Computed values

Task: estimate the PBEsol+D3(BJ) result for Cs3ClBr2 (space group P-6m2, #187).
Answer: Hill-averaged shear modulus G_H 5.40 GPa, aggregate Young's modulus Y (VRH) 14.49 GPa, elastic constant C11 17.70 GPa, elastic constant C12 13.24 GPa and elastic constant C13 12.48 GPa

Q: What does PET-OMat-S (machine-learned potential) give for InGaAl4As6 (space group P3m1, #156)?
A: The Hill-averaged shear modulus G_H is 36.01 GPa, the aggregate Young's modulus Y (VRH) is 90.51 GPa, the elastic constant C11 is 115.6 GPa, the elastic constant C12 is 38.17 GPa, the elastic constant C13 is 31.05 GPa and the elastic constant C33 is 126.5 GPa.

Q: What does SevenNet-l3i5 (machine-learned potential) give for Al5As2Sb3 (space group I-4m2)?
A: The Hill-averaged shear modulus G_H is 21.06 GPa, the aggregate Young's modulus Y (VRH) is 56.19 GPa, the elastic constant C11 is 83.66 GPa, the elastic constant C12 is 35.02 GPa, the elastic constant C13 is 46.83 GPa and the elastic constant C33 is 83.88 GPa.

In experiments on Zr (P6/mmm), the shear modulus is 45.1 GPa (ultrasonic interferometry at 6.9-10.9 GPa) and the Young's modulus is 118.3 GPa (ultrasonic velocities).
Q: What does CHGNet 0.3.0 (machine-learned potential) give for omega-phase zirconium?
A: The Hill-averaged shear modulus G_H is 9.98 GPa, the aggregate Young's modulus Y (VRH) is 28.93 GPa, the elastic constant C11 is 123.3 GPa, the elastic constant C12 is 88.90 GPa, the elastic constant C13 is 80.25 GPa and the elastic constant C33 is 121.5 GPa.